DFT results

| formula | symmetry | system | measured | theory | remark | result |
|---|---|---|---|---|---|---|
| rhombohedral CoPd | R-3m | uniaxial strain ∥ [0001]: +2%, transverse dimensions constant | unstrained CoPd (phase not stated): saturation moment per atom 1.16 μB | PBEsol | - | magnetic moment 1.08 μB per atom |
| alpha-gallium nitride | - | - | bulk modulus 188 GPa (hexagonal) | PBEsol | - | incompressibility 189 GPa |
| cubic BYNO | Fm-3m | applied [110]–[001] shear of +5.4% | unstrained Ba2YNbO6 (Fm-3m): highest zone-centre phonon 806 cm⁻¹ (powder, Raman) | r2SCAN | without LO-TO splitting | highest-frequency Γ mode without LO–TO splitting 791 cm⁻¹ |
| monoclinic HfTa3C4 | C2/m | - | - | r2SCAN | - | density of states within about 0.2 eV of the Fermi energy 0.279 states/eV per atom |
| cubic Li2PdCd | Fm-3m | at the lattice parameters of Li2PdAg | - | LDA | without LO-TO splitting | highest-frequency Γ mode without LO–TO splitting 468 cm⁻¹ |
| cubic AgMnF4 | P-43m | - | - | PBEsol | - | theoretical density 3.788 g/cm3; mean nearest-neighbour (NN) spacing 1.914 angstrom; unit-cell edge length a 4.713 angstrom; average of the 4 shortest interatomic distances from the Ag site 2.231 angstrom |
| tetragonal Zr2MoN3 | I4/mmm | - | - | PBE | - | density of states within about 0.4 eV of the Fermi energy 0.472 states/eV per atom; Γ-point frequency of the computational cell's topmost phonon branch 596.2 cm⁻¹ |
| Bi3AlO6 | Imm2 | - | - | r²SCAN+D3(BJ)-ATM | doubtful | direction-averaged hole mass mh (harmonic mean) 0.875 m_0 |
| hexagonal Ti4AlGeC2 | P-6m2 | +1.2% (0001) biaxial strain | - | PBE | - | unit-cell edge length a 3.115 angstrom; lattice parameter c 13.29 angstrom; theoretical density 4.686 g/cm3; mean nearest-neighbour (NN) spacing 2.303 angstrom; minimum first-shell distance around Ge 2.769 angstrom; longest Ge bond length in the first coordination shell 3.115 angstrom |
| orthorhombic YbScSb4 | Amm2 | - | - | PBE | - | unit-cell edge length a 4.648 angstrom; lattice parameter b 4.162 angstrom; lattice parameter c 15.83 angstrom; theoretical density 7.648 g/cm3; mean nearest-neighbour (NN) spacing 3.096 angstrom |
| tetragonal NaLi2CuMoSe4 | P-42m | - | - | PET-OMat-S (machine-learned potential) | not the ground state | formation enthalpy -0.66 eV/atom |
| SC16 gallium arsenide | - | pressure: 4 GPa | - | GFN1-xTB (tight binding) | - | min. optical phonon freq. at Γ (imag. as negative) 56.98 cm⁻¹ |
| HfTi2NiSi4 | Pm | -0.75% biaxial strain in the (100) plane | - | SCAN | - | calculated energy gap 0.00 eV |
| C15 TaV2 | - | +0.75% [001] uniaxial strain | - | PET-MAD-S 1.6 (machine-learned potential) | - | strain energy 0.552 meV/atom; tension-positive uniaxial stress 1.663 GPa |
| orthorhombic La2Se2HI | Pmm2 | -1% (100) biaxial strain | - | PET-OMat-S (machine-learned potential) | - | volume 28.4 Å^3/atom |
| trigonal ZrSnS3Te | P3m1 | -0.5% (0001) biaxial strain | - | LDA | - | calculated energy gap 0.00 eV |